Calculated properties

With HSEsol, we obtain for AlCu2Zn [Fm-3m] (with the lattice vectors of Ir2ZnAl) a calculated band gap of 0.0 eV.

Calculations on VPt [P4/mmm] (+1.5% biaxial strain in the (100) plane) with SCAN yield a volume per atom of 14 Å3/atom. Experiment gives unstrained VPt (P4/mmm) a volume of 14.08 Å³/atom (diffraction).

Calculations on Sc6SeSi2Te3 [C2] with PBEsol (remark: doubtful: it relaxed to a cell whose proportions differ from the given one's by over 8%) yield a bulk modulus B_0 of 75 GPa.

Calculations on Ge2TiZr [P2/m] with optB88-vdW yield a volume per atom of 18 Å3/atom.

Calculations on Br6CdRb2Sn [R3] with HSE06 yield a calculated band gap of 2.3 eV.

Calculations on HfIrMoZr [P4mm] with N12-SX yield a density of states N(E) averaged over approximately E_F ± 0.2 eV of 0.491 states/eV per atom and an average v_F of 5.730 10⁵ m/s.

With rigid-ion Morse (force field), we obtain for zincite (OZn) (biaxial ε_∥ = -1.2%, (10-10) plane) an E_strained − E_unstrained of 1.607 meV per atom and an average in-plane stress (tensile positive) of -1.832 GPa.

With HSE06, we obtain for CaCdCl2H2O2 [P3m1] a volume per atom of 16 Å3/atom.

Calculations on Ag2AlGaS4 [I-4] with RS-DDH+SOC yield a calculated minimum direct energy gap of 2.868 eV.

Calculations on Au2Ga2Se3S [Pm] with DSH yield a calculated minimum direct energy gap of 2.664 eV.

With PET-OMat-S (machine-learned potential), we obtain for As5GaIn6Sb2 [R3m] a volume per atom of 31 Å3/atom.

Calculations on LaTi2Zn4 [I4/mmm] with PET-OMat-S (machine-learned potential) yield a min. optical phonon freq. at Γ (imag. as negative) of 84.03 cm⁻¹.

Calculations on Bi2O6SrZr [R3] (pressure: 4 GPa) with r2SCAN+D3(BJ) yield a volume per atom of 15 Å3/atom.

Calculations on BCCs [P6_3/mmc] with HSE06 yield a calculated minimum direct energy gap of 0.763 eV.

With r2SCAN, we obtain for RuSn2 [I4/mcm] (biaxial ε_∥ = +0.8%, (100) plane) a volume per atom of 20 Å3/atom. Experiment gives unstrained RuSn2 (I4/mcm) a volume of 19.37 Å³/atom (diffraction).

With PBEsol, we obtain for AlGaPoSe4 [I-4] (remark: without LO-TO splitting) a highest optical phonon frequency at Γ of 372 cm⁻¹.

Calculations on Ru2PtIn [I4/mmm] with r2SCAN yield a ΔH_f of 0.1 eV per atom.

Calculations on HgK2Se4Si [I-42m] (uniaxially strained by +2.4% along [001]) with PBEsol yield a static dielectric constant of 12.

Calculations on Cd3Mg2S3Se2 [R3m] with PET-OMat-S (machine-learned potential) yield a volume per atom of 26 Å3/atom.

With PBEsol, we obtain for MgS2Zn [P3m1] a volume per atom of 21 Å3/atom.

Calculations on CuPtSrZn [R3m] with PET-OMat-S (machine-learned potential) yield a ΔH_f of -0.5 eV per atom.

With PBEsol, we obtain for Ni2In3Sn [Fmm2] (remark: doubtful) an E_mix (ref. NiIn2 and NiSn2, both I4/mcm) of -7.465 meV per atom.

Calculations on CoMoRu4 [R3] (biaxial ε_∥ = -0.8%, (0001) plane) with PET-OMat-S (machine-learned potential) yield a volume per atom of 13 Å3/atom.

With PET-OMat-S (machine-learned potential), we obtain for AlO4V [F-43m] a bulk modulus B_0 of 96 GPa.